| compound | symmetry | system | theory | remark | result | measured |
|---|---|---|---|---|---|---|
| (010)-oriented AgPt5 surface | Cmmm | t_film = 11.8 Å | vdW-DF-C09 | - | N(E) within ~0.2 eV of EF 1.246 states/eV per atom | - |
| Al2AuZr | P4/mmm | Al-site Zn (Zn_{Al}), 1 out of 16 | r2SCAN meta-GGA | - | ΔE_sub 0.4 eV | - |
| AlB2-type B2Mg | P6/mmm | Mg-site Bi (Bi_{Mg}), 1 out of 8 | r2SCAN meta-GGA | - | ΔE_sub 3.9 eV | - |
| OZr3 | R-3c | - | r2SCAN meta-GGA | - | lattice parameter a 5.657 Å; unit cell dimension c 15.58 Å | a = 5.63, c = 15.592 Å (diffraction) |
| Mg3S2Se | Cc | neutral S vacancy (site 1 of 2), 72-atom cell, from the pure elements | r2SCAN meta-GGA | - | ΔEf 4.8 eV | - |
| TlSe-type GaInTe2 | - | Te-site Sn (Sn_{Te}), 1 out of 16 | AM05 | doubtful: it includes the strain energy of another functional's geometry | ΔE_sub 1.3 eV | - |
| AlTa2 | I41/amd | Ta-site Ti (Ti_{Ta}) (next to 6 Al and 6 Ta), 1 out of 16 | DFT (PBEsol) | - | N(E) within ~0.4 eV of EF 0.549 states/eV per atom | - |
| CuZnBi | F-43m | (110) surface, 4.4 Å film | HSE06 hybrid DFT | doubtful: it includes the strain energy of another functional's geometry | specific surface energy 0.2 J/m² | - |
| (010)-oriented α-O2Pb surface | - | t_film = 8.9 Å | HSE12s | doubtful: it includes the strain energy of another functional's geometry | specific surface energy 1.0 J/m² | - |
| HfMg3N6Ti2 | C2/m | - | r2SCAN meta-GGA | - | θD^el 795.0 K | - |
| AsHf2P | R3m | Hf-site Zr (Zr_{Hf}) (site 2 of 2), 1 out of 26 | r2SCAN+SOC | doubtful: it includes the strain energy of another functional's geometry | ΔE_sub -0.4 eV | - |
| AlB2P3 | P3m1 | - | r2SCAN meta-GGA | - | lattice parameter a 3.386 Å; unit cell dimension c 17.37 Å | - |
| Al5Au5Sr2 | Pmmm | Al-site Ga (Ga_{Al}) (next to 3 Al and 5 Au), 1 out of 10 | TPSS | - | N(E) within ~0.4 eV of EF 0.374 states/eV per atom | - |
| VB | I41/amd | - | PBEsol+DMFT | - | largest persistent d-electron local moment in the paramagnet 0.098 μB; maximum equal-time d-shell moment 1.765 μB; quasiparticle mass renormalisation 1.179 | - |
| (001)-oriented AgCsS3Te surface | P21/c | t_film = 12.2 Å | vdW-DF3-opt1 | - | EA 4.4 eV | - |
| moissanite-6H (CSi) | - | C-site Ge (Ge_{C}) (site 3 of 3), 1 out of 24 | SCAN+rVV10 | doubtful: it includes the strain energy of another functional's geometry | ΔE_sub 5.1 eV | - |